| Compound | Symmetry | System | experiment | Method | Remark | Result |
|---|---|---|---|---|---|---|
| PbCd2O4 | No. 55 | (101) surface plane | - | r²SCAN | - | surface energy 0.95 J m⁻² |
| AlZr3Si2Se3 | No. 115 | - | - | r²SCAN | - | bulk modulus K 111 GPa |
| Ba4Cu3O6(O2) | No. 63 | (010) surface plane | - | r²SCAN+U+rVV10 | - | surface energy 0.52 J m⁻² |
| Cs2Au2TiTe4 | No. 132 | - | - | r²SCAN+rVV10 | - | bulk modulus K 28 GPa |
| Cd4ZnBe3S8 | P1 | Na on Cd's site | - | r²SCAN+rVV10, against HSE06's band edges | - | trap depth of the deepest defect level, relative to the nearest band edge 0.46 eV; dopant acceptor ionization energy E_A − E_V 0.46 eV |
| gallium(II) sulfide | No. 12 | (20-1) surface plane | - | r²SCAN | - | surface energy 0.03 J m⁻² |
| CaBe2Ge2-type PrNi2As2 | - | (112) surface plane | - | RPBE | - | ΔE_ads of undissociated CO2 at the RPBE level -0.58 eV |
| Co4IrPd4 | No. 63 | - | - | r²SCAN | - | net magnetic moment μ 1.18 μ_B/atom |
| Fe4Ir3Al | No. 11 | - | - | r²SCAN | - | density ρ 13.07 g cm⁻³; energy relative to competing phases 16 meV/atom; cohesive energy E_c 5.83 eV per atom; density of states at the Fermi level 0.21 per eV per atom |
| niobium dioxide | No. 14 | (100) surface plane | - | r²SCAN | - | surface energy 1.21 J m⁻² |
| strontium orthoborate | No. 15 | without spin polarization | Sr3(BO3)2 (R-3c): volume = 13.48 Å³/atom (diffraction) | r²SCAN | - | average volume per atom 13.6 Å³/atom |
| Hf3Bi2N2 | No. 166 | - | - | r²SCAN | - | formation energy -1.09 eV per atom |
| Lu2SCl4 | No. 52 | - | - | r²SCAN+U, at the ground state's structure | - | estimated energy of the trivalent cerium 5d state below the bottom of the conduction band 0.92 eV |
| Sr2CuRuO6 | No. 11 | - | - | r²SCAN | - | net magnetic moment μ 0.00 μ_B/atom |
| Cd4Te3Se | I-42m | (102) surface | - | r²SCAN | - | ionisation energy 5.61 eV |
| Co2TaTe2 | No. 62 | - | - | r²SCAN+rVV10 | - | interlayer sliding barrier 0.95 meV Å⁻²; sliding barrier ΔE_slide (larger value if there are two inequivalent gaps) 0.95 meV Å⁻² |
| NaInSeS | No. 160 | - | - | r²SCAN | - | formation energy -1.05 eV per atom |
| La3BiTe3 | P213 | - | - | r²SCAN+rVV10 | - | density ρ 7.33 g cm⁻³; energy relative to competing phases -20 meV/atom; cohesive energy E_c 4.99 eV per atom |
| Zr5Ir3C | No. 193 | - | - | r²SCAN | - | formation energy -0.84 eV per atom |
| Zr5AgHg2 | No. 139 | neutral Va_Hg | - | r²SCAN | - | change in total cell magnetization due to one vacancy 1.68 μB |
| Ti9W2O24 | No. 4 | - | - | r²SCAN+U | - | density ρ 5.22 g cm⁻³; energy relative to competing phases 21 meV/atom |
| HfTi2PbC2 | P63/mmc | - | - | r²SCAN | - | net magnetic moment μ 0.00 μ_B/atom |
| Cs2AgNdCl6 | No. 225 | - | - | HSE | 4f levels left out | theoretical direct band gap 5.30 eV |
| LiScTi2N4 | No. 37 | - | - | HSE | - | average volume per atom 9.7 Å³/atom |